When InNbP2Br2 [Pm] is calculated with PBE+D3(BJ), the minimum optical phonon frequency ω_min at the Γ point (imaginary modes negative) is 55.70 cm⁻¹.

When the neutral Al(Ga) defect (4-fold site) in AlAsGa₂N₂ [P3m1, No. 156] (24-atom cell) is calculated with DFT (PBEsol), the density of states within about 0.4 eV of the Fermi energy is 0.174 states/eV per atom.

When the neutral Cuᵢ defect in Cu₂HfP₂ [P-3m1, No. 164] (30-atom cell, from the pure elements) is calculated with WC (remark: doubtful: it includes the strain energy of another functional's geometry), the formation energy is 0.91 eV.

We ran MACE-MPA-0+D3(BJ) (machine-learned potential) on MgO₆Zn₅ [R3, No. 146] and found that its incompressibility is 138 GPa.

When LaSn2Pb [P4/mmm] is calculated with PET-OMat-S (machine-learned potential), the incompressibility is 51 GPa.

In experiments on InP (P63mc), the band gap is 1.42 eV (nanostructure, 300 K, photoluminescence). When the (10-10) surface of wurtzite InP [P63mc] (3.6 Å film) is calculated with HSE06@PBE, the theoretical band-gap energy is 2.53 eV.

When a (100) slab of Th2S3-type titanium(III) oxide [Pnma, No. 62] (11.8 Å film) is calculated with MACE-MPA-0+D3(BJ) (machine-learned potential), the surface energy per unit area is 1.45 J/m2.

When Ge₅STe₄ [Cm, No. 8] is calculated with HSE06@PBE, the theoretical band-gap energy is 0.67 eV.